Calculated properties

Formula; Space group; Case; measured; Method; Remark; Result
Er3GaS6; Cmc21; -; band gap 3.08 eV (powder, optical absorption edge); DFT-HSE06; 4f levels left out; calculated electronic band gap 3.09 eV
Hf4O; Cmce; (011) surface; -; r2SCAN+rVV10; -; work function φ 3.69 eV
Mg3CdS4; Cmmm; -; -; DFT-HSE06; -; "HSE06 bulk modulus 80 GPa; G_HSE06 49 GPa; elastic modulus E at the HSE06 level 123 GPa"
Ba4In2Te2S5; P4/mbm; -; -; r2SCAN+rVV10; -; "D_calc 5.13 g/cm³; energy relative to competing phases -26 meV atom⁻¹; cohesive energy (E_coh) 4.46 eV/atom"
YCrO4F; P21/c; -; -; DFT-r2SCAN; -; "shear modulus G 39 GPa; tensile modulus 101 GPa"
CrHf15O32; Cm; -; -; DFT-r2SCAN; -; ΔEf -3.56 eV/atom
LiCu2As2; C2/m; -; -; DFT-r2SCAN; -; bulk modulus K 78 GPa
Li4Co2Si3O10; C2/c; -; -; r2SCAN+U; -; atomic volume 10.7 Å³/atom
LiAg7(P2O7)4; C2; -; -; DFT-HSE06; -; calculated electronic band gap 0.98 eV
U3Pt3Sn4; I-43d; -; -; DFT-r2SCAN; -; net magnetic moment μ 0.00 Bohr magnetons per atom
HfZrN (10-11); P3m1; -; -; DFT-r2SCAN; on the HfN side of (10−11), next to Hf; "r2SCAN activation energy for dissociation of adsorbed H2O 0.19 eV; r2SCAN transition-state energy for H2O dissociation -0.554 eV"
ScSbS3; Pnma; -; -; DFT-r2SCAN; -; "D_calc 3.69 g/cm³; energy relative to competing phases 0 meV atom⁻¹; cohesive energy (E_coh) 4.32 eV/atom"
Zr36AuGe17N18; P-6m2; -; -; DFT-r2SCAN; -; atomic volume 15.9 Å³/atom
AgHg2AlSe4; I-42m; -; -; DD-RSH-CAM with spin-orbit coupling; -; offset of the lowest direct gap above the band gap calculated with DD-RSH-CAM 0.00 eV
Y2AuS (111); Cmcm; -; -; DFT-r2SCAN; -; surface energy 0.90 J/m^2
AgV2O6; P-1; (11-1) surface; -; DFT-r2SCAN; -; surface energy 0.52 J/m^2